{"compound": "ScTe", "space_group": "P6₃/mmc, no. 194", "system": "Zr substituting for Sc (Zr_{Sc}), doped with 25% zirconium", "method": "rSCAN", "average DOS within approximately ±0.4 eV of the Fermi level [states/eV per atom]": 0.693}
{"compound": "NaLi₂H₃", "space_group": "P-3m1, no. 164", "method": "MS2", "remark": "doubtful: it includes the strain energy of another functional's geometry", "formation energy from the elements [eV/atom]": -0.4}
{"compound": "Ga₂AlAs₃(11-20)", "space_group": "P3m1, no. 156", "system": "6.1 Å thin film", "method": "DFT (PBE)", "CBM depth below vacuum [eV]": 4.8}
{"compound": "FeAs₂", "space_group": "Pnnm, no. 58", "system": "Ir substituting for Fe (Ir_{Fe}), substituted fraction x = 1/8", "method": "SevenNet-0 (machine-learned potential)", "energy of substitution [eV]": -0.4}
{"compound": "Al₄P₃Sb", "space_group": "R3m, no. 160", "system": "Ge substituting for Al (Ge_{Al}) (site 4 of 4), substituted fraction x = 1/16", "method": "rVV10", "remark": "doubtful: it includes the strain energy of another functional's geometry", "energy of substitution [eV]": 1.9}
{"compound": "hcp Au", "system": "Ni substitutional (Ni_{Au}), substituted fraction x = 1/36", "method": "MACE-MPA-0 (machine-learned potential)", "energy of substitution [eV]": 0.4}
{"compound": "triclinic CaGe₂O₅", "system": "neutral vacancy on the Ge sublattice (V_{Ge}) (site 3 of 3), pure-element reservoirs, 32-atom supercell", "method": "DFT (PBE)", "E_f [eV]": 10.8}
{"compound": "MnNiAl₂(110)", "space_group": "P4/mmm, no. 123", "system": "7.9 Å thin film", "method": "DFT (PBE)", "total magnetic moment per atom [μB/atom]": 0.7}
{"compound": "TaMoN₂", "space_group": "P-3m1, no. 164", "system": "neutral C interstitial defect (Cᵢ), 36-atom supercell", "method": "DFT (PBEsol)", "largest host-atom relaxation distance [Å]": 0.298}
{"compound": "pyrite-type PdSe₂(111)", "system": "3.6 Å thin film", "method": "DFT (PBEsol)", "remark": "doubtful: it includes the strain energy of another functional's geometry", "surface energy γ [J m⁻²]": 0.7}
{"compound": "AlN", "space_group": "F-43m", "system": "(110) surface, 18.6 Å film", "method": "DFT (PBEsol)", "E_vac − E_VBM [eV]": 5.7, "measured": "AlN (P63mc): ionisation energy 9.5 eV (air-exposed epitaxial film, unchanged after sputter and anneal, synchrotron ARUPS)"}
{"compound": "Cd₂ZnCuGe₂O₈", "space_group": "Pm, no. 6", "method": "MACE-MPA-0 (machine-learned potential)", "θD from elastic constants [K]": 350.8}
{"compound": "Ga₃Al₂InSb₆", "space_group": "Cm, no. 8", "method": "DFT (PBEsol)", "remark": "doubtful: the cells may differ in a second way, such as a distortion that only some of them made, so their differences needn't come from the stated change", "average DOS within approximately ±0.4 eV of the Fermi level [states/eV per atom]": 0.398}
{"compound": "ThCr2Si2-type BaRh2As2", "space_group": "I4/mmm", "system": "(101) surface, 11.5 Å film", "method": "DFT (PBE)", "average DOS within approximately ±0.2 eV of the Fermi level [states/eV per atom]": 0.508}
{"compound": "GaAlO3", "space_group": "Pmn21", "system": "(100) surface, 6.1 Å film", "method": "DFT (PBEsol)", "remark": "doubtful: the cells may differ in a second way, such as a distortion that only some of them made, so their differences needn't come from the stated change", "calculated band-gap energy [eV]": 2.9, "measured": "GaAlO3 (alloy, R-3c): band gap 6.45 eV (film, XPS energy-loss onset)"}
{"compound": "KLaPdO₃", "space_group": "C2/m, no. 12", "method": "DFT (PBE)", "formation energy from the elements [eV/atom]": -2.0}
{"compound": "In₂SeS", "space_group": "P-3m1, no. 164", "system": "isolated sheet, 3L", "method": "PBE+D3(BJ)", "remark": "doubtful", "E_vac − E_VBM [eV]": 5.9}
{"compound": "sanmartinite (ZnWO₄)", "system": "(001)-oriented surface, 10.0 Å thin film", "method": "RPBE", "remark": "doubtful: it includes the strain energy of another functional's geometry", "surface energy γ [J m⁻²]": 0.5}
{"compound": "Ta₃Nb₂VN₆", "space_group": "P321, no. 150", "method": "DFT (PBEsol)", "formation energy from the elements [eV/atom]": -1.3}
{"compound": "SnSi2", "space_group": "I41/amd", "system": "(110) surface, 8.7 Å film", "method": "DFT-LDA", "average nearest-neighbor distance [Å]": 2.477, "height difference between the highest and lowest nuclei in the film [Å]": 7.243, "min. internuclear distance [Å]": 2.361}
{"compound": "LuThAl₆(11-20)", "space_group": "P-6m2, no. 187", "system": "12.6 Å thin film", "method": "r2SCAN meta-GGA", "average DOS within approximately ±0.2 eV of the Fermi level [states/eV per atom]": 0.437}
{"compound": "willemite-II Si₃N₄", "system": "Al substituting for Si (Al_{Si}), substituted fraction x = 1/12", "method": "HSE03", "calculated maximum gap around the Fermi energy [eV]": 4.921, "calculated energy gap between occupied and unoccupied states [eV]": 0.000, "total magnetic moment per cell [μB]": 1, "largest local spin magnetic moment μ_spin [μB]": 0.076, "measured": "undoped Si3N4 (amorphous): band gap 5.0 eV (298 K)"}
{"compound": "orthorhombic La₂Ti₂O₇", "space_group": "Cmc2₁, no. 36", "method": "DFT (PBEsol)", "a [Å]": 3.892, "lattice constant b [Å]": 25.43, "unit-cell parameter c [Å]": 5.530}
{"compound": "InGaN₂(11-20)", "space_group": "P3m1, no. 156", "system": "6.7 Å thin film", "method": "DFT-LDA", "E_vac − E_VBM [eV]": 5.9}